Calculated properties

B3LYP run on ZrO2 in Pbcn, on the lattice of TiO2 finished: computed smallest direct gap = 6.176 eV [experiment: unstrained ZrO2 (monoclinic, P21/c): smallest direct gap = 5.3 eV (electron energy loss spectroscopy)]
GW (G0W0 from LDA) run on silicon carbide in F-43m, constrained to the GeC lattice finished: computed smallest direct gap = 5.356 eV [experiment: unstrained SiC (3C, F-43m): smallest direct gap = 6.0 eV (298 K)]
HSE06@PBE run on argutite (germanium oxide), +0.75% axial strain in the [001] direction finished: computed smallest direct gap = 3.335 eV [experiment: unstrained GeO2 (rutile, P42/mnm): optical gap = 5.35 eV (direct-allowed transition)]
PBE run on TaNbN2 in Imm2, -1.5% biaxial strain in the (001) plane finished: computed smallest direct gap = 0.827 eV
PBE0@PBE run on ordered Ge0.25Si0.75 in Imm2, (010) biaxial strain, ε = +1% finished: computed smallest direct gap = 1.730 eV
TASK run on rock salt silver(I) chloride in Fm-3m finished: computed smallest direct gap = 4.934 eV [experiment: smallest direct gap = 5.15 eV]
HSE06@PBE run on wurtzite ZnS in P63mc finished: computed smallest direct gap = 3.214 eV [experiment: band gap = 3.91 eV (2H, 2 K, gap at Gamma)]
LDA run on ordered Ba0.5Sr0.5WO4 in I-4, (001) biaxial strain, ε = +2.25% finished: computed smallest direct gap = 4.338 eV
PBEsol+U run on HfZrTi2Se8 in Pm finished: computed smallest direct gap = 0.509 eV
PBE0@PBE run on silver tetrafluoroaurate in I4/mcm finished: computed smallest direct gap = 3.874 eV
GW (G0W0 from PBEsol) run on InGaAlP3 in P3m1, (0001) biaxial strain, ε = -3% finished: computed smallest direct gap = 1.797 eV
vdW-DF-cx run on Ba2SnO4 in Pnma finished: computed smallest direct gap = 3.036 eV
HSE03 run on HfSe2, sheet finished: computed smallest direct gap = 2.104 eV
PBEsol run on Sc3YIn2N6 in C2/m finished: computed smallest direct gap = 0.611 eV
r2SCAN run on Ga6AlP2As5 in R3m, +1% axial strain in the [0001] direction finished: computed smallest direct gap = 1.200 eV
r2SCAN run on ordered ZnSe0.5Te0.5 in P3m1 finished: computed smallest direct gap = 1.046 eV [experiment: ZnSe0.5Te0.5 (alloy, F-43m): band gap = 2.12 eV]
PBE+D3(BJ) run on Rb2CaH2Cl2 in P4/mmm finished: computed smallest direct gap = 3.705 eV
LDA run on GaB5N4P2 in Amm2 finished: computed smallest direct gap = 0.631 eV
r2SCAN run on titanium orthosilicate in F-43m finished: computed smallest direct gap = 4.689 eV
HSE06@PBE run on BAsO4 in P3121, on the lattice of BPO4 finished: computed smallest direct gap = 6.904 eV
HSE03 run on BiSbSe3, 2D slab finished: computed smallest direct gap = 1.361 eV
GW (G0W0 from PBE) run on wurtzite aluminium phosphide, constrained to the GaP lattice finished: computed smallest direct gap = 3.328 eV [experiment: unstrained AlP (F-43m): smallest direct gap = 3.55 eV (300 K)]
SCAN run on hafnium dioxide in P42/nmc, +1.6% uniaxial deformation along [100], cell otherwise fixed finished: computed smallest direct gap = 5.149 eV [experiment: unstrained HfO2 (phase not stated): smallest direct gap = 5.9 eV]
r2SCAN run on zinc blende Si0.5Ge0.5 in F-43m finished: computed smallest direct gap = 2.148 eV